DFT results

At the PBE level, MgAgLiS$_2$ (space group P2/m, monoclinic) shows an average volume per atom of 20.8 Å^3/atom. According to r2SCAN, Be$_2$SrF$_6$ (space group P2, monoclinic) has a formation energy of -3.73 eV atom⁻¹. According to r2SCAN+U+rVV10, PdCoRb$_2$Cl$_6$ (space group P4/mmm, tetragonal) has a density ρ of 3.83 g/cm3 and a ΔE vs. competing phases of 12 meV atom⁻¹. At the the learned potential PET-OMATPES, at its own relaxed structure and not DFT's level, MnLi$_2$O$_6$H$_6$ (space group P3, trigonal) shows a MLIP-relaxed volume of 7.01 Å^3/atom, an E$_f$ (MLIP energies, MLIP-relaxed geometries) of -1.461 eV atom⁻¹ and a formation energy with respect to competing phases, with relaxations and energies from the same ML interatomic potential of 68 meV atom⁻¹. According to PBE, Ru$_2$Cr$_2$C (space group P$\bar{3}$m1, trigonal) has a density ρ of 9.30 g/cm3, a ΔE vs. competing phases of 38 meV atom⁻¹, a cohesive energy per atom of 5.95 eV atom⁻¹ and a total DOS at the Fermi energy of 0.81 per eV per atom. At the r2SCAN+U level, CrAl$_2$GaO$_6$ (space group R3, rhombohedral) shows a calculated min. direct gap of 3.92 eV. At the r2SCAN level, VTaCu$_6$S$_8$ (space group F$\bar{4}$3m, cubic) shows a r2SCAN electronic dielectric constant of 6.29. According to r2SCAN, GaCuNi$_2$ (space group Fm$\bar{3}$m, cubic) has a density ρ of 9.19 g/cm3, a ΔE vs. competing phases of 15 meV atom⁻¹, a cohesive energy per atom of 4.25 eV atom⁻¹ and a total DOS at the Fermi energy of 0.60 per eV per atom. According to r2SCAN, rhombohedral iron(III) fluoride has a largest local moment of 3.99 μB, a μ_0M_s of 0.00 T and an energetic preference for ferromagnetism over the lowest-lying alternative ordering of -188 meV per magnetic atom. As measured, it has an ordered moment of 4.45 μB (rhombohedral, for Fe, neutron diffraction) and a saturation magnetisation of 0.004 T (300 K, weak net moment of antiferromagnet). According to r2SCAN+U, Li3CrO4 (space group Pmn21) has a density ρ of 2.73 g/cm3 and a ΔE vs. competing phases of -39 meV atom⁻¹. At the PBE level, Pd8Au (space group I4/mmm) shows an average volume per atom of 15.6 Å^3/atom. According to r2SCAN, VRbCl$_3$ (space group P6$_3$/mmc, hexagonal) has an average volume per atom of 25.8 Å^3/atom. In experiments on it, the volume is 25.77 Å³/atom (diffraction). At the r2SCAN+U level, Sr2Mn2O5 (space group Pbam) shows a magnetization M of 0.00 Bohr magnetons per atom. At the r2SCAN+rVV10 level, BeSbF$_5$ (space group Pna2$_1$, orthorhombic) shows a formation energy of -2.92 eV atom⁻¹. At the HSE06 level, Ba2YPaO6 (space group Fm-3m) shows an average volume per atom of 16.9 Å^3/atom. At the r2SCAN+U ΔSCF, scaled to measurement level, La$_2$BaO$_4$ (space group Cc, monoclinic) shows an est. lowest Eu(II) 4f-to-5d transition energy in absorption of 2.26 eV.